Calculated properties

- bcc aluminum, at 5 GPa: EAM (force field) V/N 15 A^3/atom [lab value: Al (Fm-3m) at ambient pressure: volume 16.60 Å³/atom (diffraction)]
- MgCd3TeSe3 in R3m: GGA-PBEsol orientationally averaged effective hole mass (harmonic average) 0.236 mₑ, polycrystalline shear modulus in the Voigt-Reuss-Hill approximation 14.37 GPa, Hill-averaged Young's modulus 39.16 GPa, elastic stiffness constant C11 70.96 GPa, elastic stiffness constant C12 37.80 GPa
- Zn2P2O7 in P21/c: HSEsol computed bandgap energy 5.9 eV
- BiTlNaCs in No. 160: HSE (remark: doubtful: it includes the strain energy of another functional's geometry) E_form -0.3 eV atom⁻¹
- Ni4PtMn2Fe in No. 47: PET-OMat-S (machine-learned potential) (remark: not the ground state; without LO-TO splitting) highest Γ-point phonon frequency 276 cm-1
- V2HfN in No. 129: HSE computed bandgap energy 0.0 eV
- Cd4HgSe5 in No. 82: evGW0@r²SCAN computed bandgap energy 1.1 eV
- La2NiCdO6 in R3, R3 order with 71% unlike pairs: optB86b-vdW+U (remark: doubtful: it includes the strain energy of another functional's geometry) E_rel (reference: R-3 ordering, 57% unlike pairs) 149.8 meV atom⁻¹
- VGaMn3Se8 in No. 160, -0.5% biaxial strain in the (0001) plane: MACE-MPA-0 (machine-learned potential) strain energy per atom 0.301 meV atom⁻¹, average in-plane normal stress (+ tensile, − compressive) -0.453 GPa
- NiSbSn in R-3m: r²SCAN a-axis length 4.523 Å, cell parameter along the c axis 21.17 Å, ρ 7.949 g/cm^3, average nearest-neighbor distance ⟨d_NN⟩ 2.673 Å, shortest Sn–neighbor distance in the first coordination shell 2.661 Å, longest center-to-vertex distance in the Sn coordination polyhedron 3.146 Å
- In5RuHf in No. 123: PET-OMat-S (machine-learned potential) V/N 22 A^3/atom
- Pd2Ni3Co3 in No. 47: EAM (force field) polycrystalline shear modulus in the Voigt-Reuss-Hill approximation 56.12 GPa, Hill-averaged Young's modulus 151.1 GPa, Poisson's ratio (Hill) 0.346, v_L (polycrystal) 4.970 km/s, transverse acoustic velocity v_T in polycrystalline form 2.409 km/s, θ_D from the mean sound velocity 350.7 K
- PbPtSr in No. 194: MACE-MPA-0 (machine-learned potential) V/N 27 A^3/atom
- PtRh6Mg in No. 12, at 7.5 GPa: r²SCAN a-axis length 8.467 Å, unit-cell parameter b 3.817 Å, cell parameter along the c axis 7.634 Å, ρ 12.64 g/cm^3, average nearest-neighbor distance ⟨d_NN⟩ 2.662 Å, shortest Rh–neighbor distance in the first coordination shell 2.647 Å
- ζ-Zn13Fe, +1.2% biaxial strain in the (001) plane: r²SCAN a-axis length 10.73 Å, unit-cell parameter b 7.575 Å, cell parameter along the c axis 4.955 Å, ρ 7.609 g/cm^3, average nearest-neighbor distance ⟨d_NN⟩ 2.532 Å, shortest Zn–neighbor distance in the first coordination shell 2.478 Å [lab value: Zn13Fe (C2/m): a = 10.862, b = 7.608, c = 5.061 Å (X-ray diffraction, on the paper's own axes); unstrained Zn13Fe (monoclinic, C2/m): density 7.18 g/cm³]
- PtMoSe4 in C2/m: rVV10 avg. NN distance at the Mo site (6 neighbors) 2.583 Å